First-principles data

According to SevenNet-l3i5 (machine-learned potential), NaSb [#194] (initial structure: NiAs type) has an energy relative to the P21/c structure of 511.2 meV/atom.
At the PBEsol level, Ga<sub>2</sub>AlN<sub>3</sub> [#156] ((11-20) biaxial strain, ε = +1%) shows a lattice constant a of 3.177 Å, a lattice constant c of 15.53 Å, a density of 5.142 g/cm³, a mean distance to the nearest neighbour of 1.927 Å, a shortest distance from Ga to its first shell of neighbours of 1.940 Å and a longest distance from Ga to its first shell of neighbours of 1.973 Å.
According to PBE, SnSrTi<sub>2</sub>O<sub>6</sub> [#99] (remark: doubtful) has an electron effective mass of 0.73 electron masses.
At the PBE level, ordered Sn<sub>0.75</sub>Si<sub>0.25</sub>O<sub>2</sub> [#148] (+3% biaxial strain in (10-10), no Poisson relaxation) shows a mean in-plane stress, positive in tension of 12.55 GPa.
At the PBE level, In2CTe [R3m] (+1% biaxial strain in the (0001) plane) shows a volume of 26 Å³ per atom.
At the AM05 level, antiperovskite Ca<sub>3</sub>SnO [#221] (remark: without LO-TO splitting) shows a highest zone-center phonon of 292 cm⁻¹.
At the rev-vdW-DF2 level, W2V2S5Te3 [Cm] (remark: doubtful: it includes the strain energy of another functional's geometry) shows a formation energy of -0.7 eV per atom.
According to AM05, Ni<sub>3</sub>CuIn<sub>2</sub> [#187] has a density of states within about 0.2 eV of the Fermi level of 0.525 states/eV per atom.
At the MACE-MPA-0 (machine-learned potential) level, RhFeCoSi [#216] shows a shear modulus (Hill average) of 62.68 GPa, a Young's modulus (Hill average) of 172.4 GPa, an elastic constant C11 of 268.0 GPa, an elastic constant C12 of 211.1 GPa, an elastic constant C44 of 105.6 GPa and a Poisson's ratio (Hill average) of 0.375.
At the r2SCAN level, a sheet of TaSe2 (+0.75% uniaxial strain along a shortest lattice vector) shows a lowest optical phonon at the zone centre (negative if imaginary) of 134.5 cm⁻¹.
According to HSE06, ScBa<sub>2</sub>TaO<sub>6</sub> [#123] (P4/mmm configuration, 33% heteroatomic pairs) has a theoretical band gap of 2.4 eV. Measurements on ScBa2TaO6 (Fm-3m) find a band gap of 4.66 eV (powder, diffuse reflectance).
At the PBE level, a 2D sheet of TiZrSe<sub>2</sub>Te<sub>2</sub> shows a mean distance to the nearest neighbour of 2.671 Å, a height between the outermost atoms of 3.371 Å, a lattice constant a of 3.775 Å, a lattice constant b of 6.544 Å and a mean distance from the Ti site to its 6 nearest neighbours of 2.700 Å.
According to HSE06@PBE, K2S2O4ClF [Pm] (-1% uniaxial strain along [100]) has a theoretical smallest direct gap of 2.740 eV.
At the PBEsol level, ZrMoCN [#156] shows a lattice constant a of 3.024 Å, a lattice constant c of 5.733 Å, a density of 7.799 g/cm³, a mean distance to the nearest neighbour of 2.214 Å, a shortest distance from Zr to its first shell of neighbours of 2.307 Å and a longest distance from Zr to its first shell of neighbours of 2.355 Å.
According to PET-OMAD-S (machine-learned potential), NaMo<sub>3</sub>O<sub>9</sub> [#191] has a shear modulus (Hill average) of 92.73 GPa, a Young's modulus (Hill average) of 234.2 GPa, an elastic constant C11 of 326.9 GPa, an elastic constant C12 of 102.7 GPa, an elastic constant C13 of 32.74 GPa and an elastic constant C33 of 498.9 GPa.
According to PBEsol, cuprite (Cu<sub>2</sub>O) has a lowest optical phonon at the zone centre (negative if imaginary) of 64.60 cm⁻¹.
At the PBEsol level, cubic GeTe [#225] shows a density of 6.502 g/cm³, a mean distance to the nearest neighbour of 2.946 Å, a lattice constant a of 5.892 Å and a mean distance from the Ge site to its 6 nearest neighbours of 2.946 Å. When GeTe (Fm-3m) is measured, the density is 6.16 g/cm³ (cubic, 298 K) and a = 6.01 Å (β, rock-salt, high-temperature phase, stable above 630-700 K).
At the PBE+D3 level, ordered Ga<sub>0.5</sub>Al<sub>0.5</sub>Sb [#156] (uniaxially strained by +1.5% along [11-20], zero transverse strain) shows a theoretical band gap of 0.3 eV.
According to PBEsol, NiPtAg2Au4 [P4/mmm] has a density of 16.43 g/cm³, a mean distance to the nearest neighbour of 2.741 Å, a lattice constant a of 4.664 Å, a lattice constant c of 11.69 Å and a mean distance from the Au site to its first shell of neighbours of 2.900 Å.
At the PBE level, LaYFe<sub>2</sub>O<sub>6</sub> [#123] shows a density of states within about 0.2 eV of the Fermi level of 0.496 states/eV per atom, a spin polarisation near the Fermi level of -64.42 % and a largest spin moment on one atom of 2.380 μB.
According to revPBE+D3(BJ), Mg4As2Te [P-6m2] (remark: without LO-TO splitting) has a highest zone-center phonon of 424 cm⁻¹.
At the r2SCAN level, CuAgAl [#47] (remark: doubtful: it includes the strain energy of another functional's geometry) shows a formation energy of 0.3 eV per atom.
According to LDA, BeSiAs<sub>2</sub> [#160] has a volume of 19 Å³ per atom.
At the PBE level, roquesite (CuInS<sub>2</sub>) ((100) biaxial strain, ε = -3%) shows a lattice constant c of 10.90 Å, a density of 4.714 g/cm³, a mean distance to the nearest neighbour of 2.359 Å, a shortest distance from In to its first shell of neighbours of 2.502 Å, a longest distance from In to its first shell of neighbours of 2.508 Å and a strain normal to the (100) plane of 3.857 %. In the lab, unstrained CuInS2 (chalcopyrite, I-42d) shows a = 5.545, c = 11.08 Å (300 K) and a density of 4.74 g/cm³ (298 K).